Calculated properties

| Crystal | Symmetry | Case | experiment | Method | Result |
|---|---|---|---|---|---|
| ordered W$_{0.5}$Mo$_{0.5}$SeTe | Cm, #8 | sheet, thickness 1 layer | - | MACE-MPA-0+D3(BJ) (machine-learned potential) | energy of cleavage 0.51 J/m² |
| Cd$_{4}$BeSSe$_{4}$ | R3m, #160 | neutral H at an interstitial site (H$_{\mathrm{i}}$), 40-atom simulation cell, with respect to the elemental phases | - | PET-OMAD-S (machine-learned potential) | defect formation enthalpy ΔH$_{f}$ 1.01 eV |
| Au$_{2}$Ti(101) surface | I4/mmm, #139 | d$_{slab}$ = 9.5 Å | - | vdW-DF2 | net magnetic moment μ 0.23 μB per atom |
| ZnLa$_{2}$BaO$_{5}$ | I4/mcm, #140 | substitutional Cd impurity at the Zn site (CdZn), 1 in every 4 substituted | ZnLa2BaO5 (I4/mcm): optical gap 4.7 eV (roughly, from a Tauc plot for an indirect gap, at an unstated temperature, by diffuse reflectance, on a powder) | GGA-PBEsol | computed largest E$_{g}$ near the Fermi energy 2.946 eV; computed HOMO-LUMO gap 2.946 eV |